DFT results

N-Nb2O5 (space group C2/m), -3.6% biaxial strain in the (001) plane by optB88-vdW => volume per atom 13.4 Å³/atom; vs measured: unstrained Nb2O5 (C2/c): volume = 11.91 Å³/atom (diffraction)
PdTe2 (space group P-3m1), -3% biaxial strain in the (10-10) plane by r2SCAN+SOC (remark: doubtful) => E_strained − E_unstrained 11.98 meV/atom
Cu3AuS2 (space group R32), +4.5% uniaxial strain along [0001], other dimensions held by hybrid DFT (HSE06) => computed Eg^dir 1.978 eV
Bi1 O5 Tl2 (space group No. 15), -2.25% strain along [100], no Poisson relaxation by DFT (r2SCAN) => average nearest-neighbor distance ⟨dNN⟩ 2.175 angstrom, shortest O–neighbor distance in the first coordination shell 2.143 angstrom, distance from oxygen to the furthest atom in its first coordination sphere 2.538 angstrom
PbTe (space group P63/mmc), +1% uniaxial strain along [0001] by hybrid DFT (HSE06) => unit-cell edge length a 4.512 angstrom, lattice parameter c 7.992 angstrom, volumetric mass density 7.891 g/cc, average nearest-neighbor distance ⟨dNN⟩ 3.283 angstrom, shortest Te–neighbor distance in the first coordination shell 3.283 angstrom, distance from tellurium to the furthest atom in its first coordination sphere 3.283 angstrom; vs measured: unstrained PbTe (cubic, Fm-3m): density = 8242 kg/m³ (300 K)
Al2 Pt1 Rh1 (space group No. 123) by hybrid DFT (HSE06) (remark: doubtful: it includes the strain energy of another functional's geometry) => formation energy per atom -1.24 eV per atom
Ag1 Ba1 N1 (space group No. 15), +2.4% uniaxial strain parallel to [010] by hybrid DFT (HSE06) => computed energy band gap 1.26 eV
Ir1 Pd1 Si1 (space group No. 129), in the IrNiSi lattice by hybrid DFT (HSE06) => average DOS within approximately ±0.2 eV of the Fermi level 0.422 states/eV per atom